Formula & Space group & Theory & V/N [Å3/atom] & expt. \\
\hline
Rb3Na2Y5O10 & P-1 & DFT-r2SCAN & 16.1 & - \\
Ba2LuBiO6 & R-3, rhombohedral & DFT-r2SCAN & 15.5 & - \\
sodium hexahydroxostannate(IV) (Na2Sn(OH)6) & R-3, rhombohedral & r2SCAN+rVV10 & 9.2 & - \\
cubic perovskite barium uranate(IV) & - & DFT-r2SCAN & 17.7 & - \\
CsMnCrS2 & Cccm, orthorhombic & DFT-r2SCAN & 23.7 & - \\
BaSr2Cu3P3 & P-62m, hexagonal & r2SCAN+rVV10 & 21.4 & - \\
Ta4Ir3Pd & P4/mmm, tetragonal & DFT-r2SCAN & 15.9 & - \\
KBiP2O7 & P2_1/c, monoclinic & DFT-r2SCAN & 15.5 & - \\
Sc(OH)2Br & Pnma, orthorhombic & r2SCAN+rVV10 & 11.3 & - \\
LiMg2AlTe4 & I-4, tetragonal & HSEsol & 31.0 & - \\
BiAl4Se5 & P1, triclinic & r2SCAN+rVV10 & 25.7 & - \\
PbCdF4 & I41/amd & DFT-r2SCAN & 15.0 & - \\
Li7BeB3N6 & C2 & r2SCAN+rVV10 & 9.2 & - \\
BaNi3Ge3 & Pm-3n, cubic & DFT-r2SCAN & 19.8 & - \\
alpha-cobalt diiodide & P-3m1, trigonal & r2SCAN+U+rVV10 & 31.3 & - \\
CuCdOCl & R3m & DFT-r2SCAN & 18.7 & - \\
KTeO2F & Cm, monoclinic & DFT-r2SCAN & 19.1 & - \\
Fe2NiP & I-4 & DFT-PBE & 11.3 & - \\
RbNiCl3 & P63/mmc & r2SCAN+U & 25.1 & volume = 24.74 Å³/atom (diffraction) \\
Na3FeO4 & Pmn21 & r2SCAN+U & 14.3 & - \\
BaCuAs & P6_3/mmc, hexagonal & r2SCAN+rVV10 & 24.7 & - \\
LaPt2 & Cmmm, orthorhombic & DFT-PBE & 23.2 & LaPt2 (Fd-3m): volume = 19.63 Å³/atom (diffraction) \\
LiAlV4O6 & P-31m, trigonal & r2SCAN+U & 9.3 & - \\
KMnWF6 & P4mm & r2SCAN+U & 16.4 & - \\